First-principles data

According to r2SCAN+rVV10, HfSn2ZrSe8 (P3m1, #156) has a hole effective mass (harmonic mean over directions) of 0.309 m_e.
According to rev-vdW-DF2, WTa3Te8 (P-6m2, #187) (P = 2 GPa) has a volume of 25 Å³/atom.
According to PBEsol, Hf4CAs (I41md, #109) has a formation energy per atom of -0.5 eV atom⁻¹.
According to r2SCAN+rVV10+SOC, SrHfO3 (P63mc, #186) (P = 15 GPa) has a volume of 13 Å³/atom.
According to LDA, MgRuCo2C (P4/mmm) (+1.5% biaxial strain in the (001) plane) has a D(E) averaged from about 0.2 eV below to about 0.2 eV above EF of 1.096 states/eV per atom, a spin polarisation of the electronic states near the Fermi level of -8.01 % and a highest spin moment of any atom of 0.236 μB.
According to PBEsol, BaSrZn4O6 (C2/m, #12) has a formation energy per atom of -1.7 eV atom⁻¹.
According to vdW-DF, W2CoAg (Pmm2, #25) (P = 8 GPa) has a D(E) averaged from about 0.2 eV below to about 0.2 eV above EF of 0.800 states/eV per atom and an avg. Fermi velocity vF of 3.387 10⁵ m/s.
According to r2SCAN, Nb2MoO8 (Cmm2, #35) has a first-shell Mo bond distance (max.) of 1.905 Å.
At the LDA level, NiAs-type BeTe (P63/mmc, #194) (P = 20 GPa) shows a D(E) averaged from about 0.2 eV below to about 0.2 eV above EF of 0.156 states/eV per atom and an avg. Fermi velocity vF of 6.506 10⁵ m/s.
According to r2SCAN, orthorhombic CdTiO3 (Pnma, #62) has a hole effective mass (harmonic mean over directions) of 5.064 m_e and a median optical transition energy of 5.522 eV.
At the PBEsol level, Mg2SnTe4 (I-42m, #121) shows a lowest zone-center optical phonon frequency (negative if imaginary) of 46.23 cm^-1.
According to HSE06, YCuF6 (R-3m) has a magnetic moment of 0.2 Bohr magnetons per atom.
At the HSE06 level, CdAlNO (Pmc21, #26) shows a volume of 13 Å³/atom.
According to LDA, VZrCN (P4mm) has a theoretical band gap of 0.0 eV.
At the AM05 level, NbV4Co (F-43m, #216) shows a D(E) averaged from about 0.2 eV below to about 0.2 eV above EF of 1.258 states/eV per atom, a spin polarisation of the electronic states near the Fermi level of 4.39 % and a highest spin moment of any atom of 1.354 μB.
According to PBEsol, Ba2Bi2O5 (P21/c) (-0.75% uniaxial strain along [010]) has a hole effective mass (harmonic mean over directions) of 1.347 m_e, an energy difference ΔE with respect to the unstrained lattice of 0.232 meV/atom and a σ_uniaxial (tensile > 0) of -0.537 GPa.
At the PBEsol level, Ag4InGa5 (Cm, #8) shows a D(E) averaged from about 0.2 eV below to about 0.2 eV above EF of 0.320 states/eV per atom.
According to PBEsol, Hf6RhPb2 (P-62m, #189) has a formation energy per atom of -0.3 eV atom⁻¹.
According to HISS, AlCrRh4Ga2 (P4/mmm, #123) has a theoretical band gap of 0.0 eV.
According to PET-OMat-S (machine-learned potential), NbPd2Al (P4/mmm, #123) has a formation energy per atom of -0.6 eV atom⁻¹.
At the LDA level, Cd3SnSSe3 (Cm, #8) shows a D(E) averaged from about 0.2 eV below to about 0.2 eV above EF of 0.101 states/eV per atom.
According to rev-vdW-DF2, LiYBr4 (P2/m, #10) (uniaxial [010] strain of -1%) has an energy difference ΔE with respect to the unstrained lattice of 0.381 meV/atom and a σ_uniaxial (tensile > 0) of -0.399 GPa.
At the optB88-vdW level, HfS2 (P-3m1, #164) (same cell size and shape as PtS2) shows an incompressibility of 106 GPa.
At the r2SCAN level, Ru2B3 (P63/mmc, #194) ((11-20) biaxial strain, ε = +2%) shows a volume of 10 Å³/atom. Experimentally, unstrained Ru2B3 (P63/mmc) has a volume of 9.36 Å³/atom (diffraction).